Computed values

hexagonal SiPb in P6₃/mmc; GGA-PBEsol; bulk modulus B0 57 GPa
monoclinic Al₂InYN₄ in P2/m; SevenNet-l3i5 (machine-learned potential); bulk modulus B0 193 GPa
trigonal NbGaRb₄F₁₂ in P3̄m1; PET-MAD-S 1.6 (machine-learned potential); bulk modulus B0 20 GPa
cubic SnO₂ in Pa3̄; rigid-ion Morse (force field); bulk modulus B0 230 GPa [experiment: bulk modulus = 252 GPa (powder, multi-anvil X-ray diffraction)]
rhombohedral ordered ZnS₀.₆Te₀.₄ in R3m; Stillinger-Weber (force field); bulk modulus B0 102 GPa
Ga2PAs in P-4m2, on the lattice of Al2PAs; GFN1-xTB (tight binding); bulk modulus B0 92 GPa
body-centered cubic Rb; LDA; bulk modulus B0 7 GPa [experiment: bulk modulus = 2.6 GPa (cubic, 298 K)]
hexagonal YN in P6₃/mmc, starting from the P63/mmc structure; GGA-PBE; bulk modulus B0 129 GPa
tetragonal Ni₉Pt₂Mn in P4/mmm; PET-OMat-S (machine-learned potential); bulk modulus B0 191 GPa
Zn2Ga2O5 in P63/mmc; SevenNet-0 (machine-learned potential); bulk modulus B0 156 GPa
trigonal Co₃MgO₄ in P3m1; rigid-ion Morse (force field); bulk modulus B0 118 GPa
cubic PtP₂ in Pa3̄, lattice parameters set to PtAs₂ values; GGA-PBEsol; bulk modulus B0 84 GPa
GaAlSb2 in C2/m; GGA-PBE; bulk modulus B0 51 GPa
wurtzite AlSb, at a pressure of 0.5 GPa; GGA-PBE; bulk modulus B0 52 GPa [experiment: AlSb (zincblende, F-43m) at ambient pressure: bulk modulus = 57 GPa (EDXD)]
Cd2ZnTe3 in Imm2; Stillinger-Weber (force field); bulk modulus B0 46 GPa
zinc-blende BP in F4̄3m; PET-OMat-S (machine-learned potential); bulk modulus B0 151 GPa [experiment: bulk modulus = 179 GPa (cubic zinc-blende, single crystal, 300 K, single-crystal synchrotron XRD in diamond anvil cell)]